DFT results

Crystal & Symmetry & System & Method & Remark & Result & experiment \\
\hline
copper gallium aluminum oxide (Cu2GaAlO4) & P-3m1, No. 164 & (0001) in-plane biaxial strain of +1.6% & PET-MAD-S 1.6 (machine-learned potential) & - & volume 10.7 A^3/atom & - \\
RbKCdO2 & I4mm & +1.5% biaxial strain in the (001) plane & mBEEF & doubtful & directionally averaged hole effective mass (harmonic mean) 2.692 m_e & - \\
gallium aluminum arsenide (GaAl4As5) & I-4m2, No. 119 & - & GGA-PBEsol & - & aggregate compressional wave velocity VP 5.589 km/s; transverse sound velocity vt of the polycrystalline aggregate 3.163 km/s; elastic-constant Debye temperature TD 368.8 K & - \\
lithium bismuth sulfide (LiBiS) & P2_1/m, No. 11 & - & rev-vdW-DF2 & - & lowest zone-center optical phonon frequency (negative if imaginary) 15.57 1/cm & - \\
RuAl2 & I4/mmm & -0.5% uniaxial strain along [001] & GGA-PBEsol & - & calculated Eg 0.00 eV & unstrained RuAl2 (Fddd): band gap 0.3 eV (polycrystal, 95% dense, Arrhenius fit of resistivity above 500 K) \\
tin monoxide & Pmn2_1, No. 31 & - & HSE & - & calculated Eg 2.12 eV & SnO (P4/nmm): band gap 0.7 eV \\
C2H8Cl2N4O2Zn & P-1, No. 2 & - & optB88-vdW & - & calculated smallest direct gap 4.843 eV & - \\
intermetallic Pt7Ni5 & Pmm2, No. 25 & (010) in-plane biaxial strain of +1% & GGA-PBEsol & - & density of electronic states g(E) within roughly 0.4 eV on either side of the Fermi level 1.448 states/eV per atom; spin polarization near the Fermi level -40.53 %; largest atomic spin magnetic moment 0.802 Bohr magnetons; E(ε) − E(0) 3.006 meV atom⁻¹; average in-plane stress (σxx + σyy)/2 (tensile > 0) 3.788 GPa & - \\
cobalt platinum palladium silicide (CoPtPd2Si5) & P3m1, No. 156 & ε_[0001] = +1.5%, uniaxial & r2SCAN+SOC & - & density of electronic states g(E) within roughly 0.2 eV on either side of the Fermi level 0.346 states/eV per atom; E(ε) − E(0) 1.210 meV atom⁻¹; uniaxial stress (tension positive) 1.728 GPa & - \\
CoAg3Au3In5 & P3m1 & - & WC & - & density of electronic states g(E) within roughly 0.4 eV on either side of the Fermi level 0.635 states/eV per atom; spin polarization near the Fermi level -40.10 %; largest atomic spin magnetic moment 1.788 Bohr magnetons & - \\
intermetallic CoPd3 & P6_3/mmc, No. 194 & - & AM05+SOC & - & density of electronic states g(E) within roughly 0.2 eV on either side of the Fermi level 1.452 states/eV per atom; largest atomic spin magnetic moment 2.099 Bohr magnetons; magnitude of the largest atomic orbital magnetic moment 0.131 Bohr magnetons & CoPd3 (phase not stated): ordered moment 1.92 μB (for Co, neutron diffraction) \\
calcium titanium tin oxide (Ca2Ti2SnO8) & C2/m, No. 12 & ε_[001] = -1.5%, uniaxial & r²SCAN & doubtful & directionally averaged hole effective mass (harmonic mean) 2.495 m_e & - \\
W3Mo2N5 & Cm & +1% biaxial strain in the (001) plane & WC & - & density of electronic states g(E) within roughly 0.2 eV on either side of the Fermi level 0.535 states/eV per atom & - \\
intermetallic V7Cr & I4/mmm, No. 139 & - & HSE & - & calculated Eg 0.00 eV & - \\
intermetallic Ni4Sn3In & Cm, No. 8 & - & WC & - & density of electronic states g(E) within roughly 0.2 eV on either side of the Fermi level 0.492 states/eV per atom & - \\
intermetallic YReNi4 & F-43m, No. 216 & - & GGA-PBEsol & - & volume 13.2 A^3/atom & - \\
platinum silicide (PtSi4) & Ccce, No. 68 & - & GGA-PBEsol & - & volume 15.2 A^3/atom & - \\
Hg6Se5Te & P-3m1, No. 164 & at the lattice parameters of Sn6Se5Te & r²SCAN & doubtful & density of electronic states g(E) within roughly 0.4 eV on either side of the Fermi level 0.452 states/eV per atom & - \\
lithium manganese chloride (Li2MnCl4) & I-42m, No. 121 & - & DFT-LDA & - & magnetization M 0.71 Bohr magnetons per atom & - \\
calcium scandium selenide (Ca2Sc3Se6) & C2/m, No. 12 & - & r2SCAN+D3(BJ)-ATM & - & ΔHf -2.12 eV/atom & - \\
AuAgSi4P4 & P2/c, No. 13 & - & optPBE-vdW & - & density of electronic states g(E) within roughly 0.4 eV on either side of the Fermi level 0.191 states/eV per atom & - \\
intermetallic Fe5Co5PtNi & Imm2, No. 44 & - & GGA-PBEsol & - & magnetization M 1.94 Bohr magnetons per atom & - \\
intermetallic CoPt2Cu2Al & Fmm2, No. 42 & at p = 6 GPa & EV93 & - & calculated Eg 0.00 eV & - \\
intermetallic V2Re2Mo3 & C2/m, No. 12 & - & AM05 & - & density of electronic states g(E) within roughly 0.2 eV on either side of the Fermi level 0.628 states/eV per atom & - \\